We ran GFN1-xTB (tight binding) on InGa₃PAs₃ (R3m) (remark: without LO-TO splitting) and found that its highest-frequency Γ mode without LO–TO splitting is 338 cm-1.

When CoPdGe₄ (R3̄m) (-2% biaxial strain in the (0001) plane) is calculated with DFT (r2SCAN), the cell volume per atom is 16 Å^3/atom.

We ran AM05 on Ag (Fm3̄m) and found that its cell volume per atom is 17 Å^3/atom. In the lab, it shows a volume of 17.05 Å³/atom (293 K, diffraction).

We ran DFT-LDA on Ga4P3Sb (I-42m) and found that its computed band gap is 0.8 eV.

When Hf₃Nb₅Ru₄ (I4/mmm) is calculated with hybrid DFT (HSE06), the electronic DOS in a window of about ±0.4 eV centered on the Fermi energy is 0.441 states/eV per atom.

When Mg₄CoPt₃Sb₄ (P4̄3m) is calculated with hybrid DFT (HSE06), the electronic DOS in a window of about ±0.4 eV centered on the Fermi energy is 0.365 states/eV per atom, the Voigt–Reuss–Hill shear modulus is 44.38 GPa, the modulus of elasticity (Hill average) is 116.5 GPa, the Γ-point frequency of the computational cell's topmost phonon branch is 274.6 cm-1, the ΔE_mix vs. F4̄3m MgCoSb and F4̄3m MgPtSb is -13.89 meV atom⁻¹ and the νH is 0.312.

When RbCa2Cl5 (Immm) is calculated with DFT (PBEsol), the Debye characteristic temperature from elastic data is 250.0 K.

When SrCaI₄ (P2/m) is calculated with rVV10 (remark: without LO-TO splitting), the highest-frequency Γ mode without LO–TO splitting is 187 cm-1.

We ran PET-OMat-S (machine-learned potential) on CsRb₃Sr₂Ca₂As₄ (Fmm2) (at 0.5 GPa) and found that its cell volume per atom is 38 Å^3/atom.

We ran DFT (r2SCAN) on Pt3S2SeOTe2 (Cm) (remark: doubtful: it relaxed to a cell whose proportions differ from the given one's by over 8%) and found that its Debye characteristic temperature from elastic data is 186.5 K.

We ran TASK on In3GaAl2As6 (P3m1) and found that its conduction-band effective mass is 0.10 m_e.

We ran DFT (r2SCAN) on SrAu₅ (P6/mmm) (on the lattice of SrPt5) (remark: without LO-TO splitting) and found that its highest-frequency Γ mode without LO–TO splitting is 230 cm-1.

We ran DFT (PBEsol) on Pt2Ni2CuRu3 (Fmmm) (-2% biaxial strain in the (001) plane) and found that its electronic DOS in a window of about ±0.2 eV centered on the Fermi energy is 1.429 states/eV per atom, its E_strain is 11.06 meV atom⁻¹ and its direction-averaged in-plane stress σip (positive for tension) is -7.358 GPa.

When Cd₂Zn₅Se₇ (R3m) is calculated with PET-MAD-S 1.6 (machine-learned potential) (remark: without LO-TO splitting), the highest-frequency Γ mode without LO–TO splitting is 241 cm-1.

When NaIn₃ (I4/mmm) is calculated with OFR2, the cell volume per atom is 24 Å^3/atom.

We ran DSH on Ca₂HgO₃ (R3̄m) and found that its computed band gap is 4.7 eV.

When Zr₂AuZn (I4/mmm) is calculated with DFT (PBEsol), the lattice constant a is 4.214 angstrom, the unit-cell parameter c is 8.245 angstrom, the volumetric mass density is 10.09 g/cm^3 and the average nearest-neighbour interatomic distance is 2.948 angstrom.

When Ga₃AlNAs₃ (Pm) is calculated with hybrid DFT (HSE06), the cell volume per atom is 19 Å^3/atom.

We ran DFT-LDA on LaRu₂P₂ (Fmmm) and found that its cell volume per atom is 17 Å^3/atom.

When Ti4TaCu3 (P4/mmm) is calculated with DFT (r2SCAN), the electronic DOS in a window of about ±0.2 eV centered on the Fermi energy is 1.220 states/eV per atom, the Voigt–Reuss–Hill shear modulus is 38.23 GPa, the modulus of elasticity (Hill average) is 105.2 GPa, the elastic stiffness c11 is 167.0 GPa, the elastic stiffness c12 is 111.8 GPa and the elastic stiffness c13 is 132.5 GPa.

We ran DFT (PBEsol) on KRb3Pd2H4 (Amm2) and found that its cell volume per atom is 22 Å^3/atom.

When GeBi₄STe₆ (P3̄m1) is calculated with r²SCAN+rVV10+SOC, the cell volume per atom is 32 Å^3/atom.

We ran DFT-LDA on LiI (P3̄m1) and found that its lowest zone-centre optic mode frequency (negative when imaginary) is 46.69 cm-1.

When Rb₂CaCl₂Br₂ (I4/mmm) is calculated with DFT (PBEsol), the Debye characteristic temperature from elastic data is 173.7 K.